At the DFT-PBEsol level, TiMn2 (space group P63/mmc) shows a density of electronic states g(E) within roughly 0.4 eV on either side of the Fermi level of 1.293 states/eV per atom.
At the PBE+U level, CaCd2V2O7 (space group Cmc21) shows an average volume per atom of 11.9 Å³/atom.
According to DFT-PBE, kieserite-type MgH2SeO5 (-1.5% uniaxial strain along [010]) has a theoretical energy band gap of 3.43 eV.
At the DFT-PBE level, Ga2Al3P3As2 (space group Imm2) shows an average volume per atom of 21.9 Å³/atom.
According to DFT-PBE, a 2D sheet of SnGeSe4 has a valence band maximum below the vacuum level of 5.81 eV.
At the DFT-HSE06 level, a sheet of VS2 (remark: doubtful: this k-mesh is coarse for a metal) shows a work function of 5.32 eV.
According to SevenNet-l3i5 (machine-learned potential), MnCoPt3Ni3 (space group P-4m2) has a lowest Γ-point phonon frequency excluding acoustic modes (imaginary reported as negative) of 84.77 cm-1.
At the DFT (LDA) level, KBiF4 (space group R-3m) shows a B0 of 57 GPa.
According to DFT-PBEsol, Ti4InAlN2 (space group P-6m2) (-2.4% biaxial strain in the (11-20) plane) has a density of electronic states g(E) within roughly 0.2 eV on either side of the Fermi level of 0.468 states/eV per atom, an E(ε) − E(0) of 17.16 meV atom⁻¹ and a mean in-plane normal stress in the tension-positive convention of -8.592 GPa.
According to DFT-PBE, rutile germania (space group P42/mnm) (+1.5% biaxial strain in the (001) plane, other dimensions held) has a theoretical smallest direct gap of 0.957 eV. Experiment gives unstrained GeO2 (rutile, P42/mnm) a band gap of 4.68 eV (10 K, optical absorption).
According to DFT-PBE, CuInO2 (space group R3m) (-1.5% uniaxial strain along [11-20]) has a strain averaged over the two transverse directions of 0.656 %.
According to DFT-PBE, TiWO5 (space group Amm2) (+2.4% biaxial strain in the (010) plane) has a d_max from W to its first coordination shell of 2.067 Å and an ε⊥ (normal to the (010) plane) of -1.227 %.
According to DFT-r2SCAN, InSc2BN4 (space group Cm) (-0.75% biaxial strain in the (010) plane) has a CBM effective mass of 0.21 m0.
According to DFT-PBE, Mn3RhN (space group Pm-3m) (at 12 GPa) has a lowest Γ-point phonon frequency excluding acoustic modes (imaginary reported as negative) of -106.5 cm-1.
At the DFT-PBEsol level, a 2D sheet of titanium disulfide (TiS2) shows a work function of 5.74 eV.
According to DFT-PBEsol, HZO (HfZrO4) (space group Pc) (-1.6% biaxial strain in the (001) plane) (remark: doubtful) has a CBM effective mass of 1.58 m0.
At the DFT-PBE level, MgY2Te4 (space group P-6m2) (+2% biaxial strain in the (0001) plane) shows a theoretical smallest direct gap of 1.194 eV.
At the DFT-PBE level, a sheet of WMoS4 (-0.75% biaxial strain in its plane) shows a valence band maximum below the vacuum level of 5.78 eV.
According to MACE-MPA-0 (machine-learned potential), GeSi3O8 (space group P312) has a formation energy per atom of -2.67 eV/atom.
According to DFT-r2SCAN, titanium monosilicide (TiSi) (space group Cmmm) has a density of electronic states g(E) within roughly 0.2 eV on either side of the Fermi level of 0.538 states/eV per atom and a Fermi velocity averaged over the Fermi surface of 4.816 10⁵ m/s.
According to DFT (LDA), cobalt diarsenide (CoAs2) (space group Pnnm) has a formation energy per atom of -0.34 eV/atom. As measured, it has a formation enthalpy of -22 kcal/mol (marcasite, 298 K).
At the rigid-ion Morse (force field) level, BaSrZr2O6 (space group P4/mmm) (P4/mmm order with 33% unlike pairs) (remark: doubtful: the cells may differ in a second way, such as a distortion that only some of them made, so their differences needn't come from the stated change) shows an average volume per atom of 14.6 Å³/atom.
According to WC, Ga2AlN2Sb (space group P3m1) has a density of electronic states g(E) within roughly 0.4 eV on either side of the Fermi level of 0.197 states/eV per atom.
At the DFT-r2SCAN level, In3Al2As5 (space group R3m) shows an a-axis length of 4.194 Å, a lattice parameter c of 51.52 Å, a volumetric mass density of 4.906 g/cc, a mean nearest-neighbour distance of 2.538 Å, a shortest bond length from As to its first coordination sphere of 2.447 Å and a d_max from As to its first coordination shell of 2.650 Å.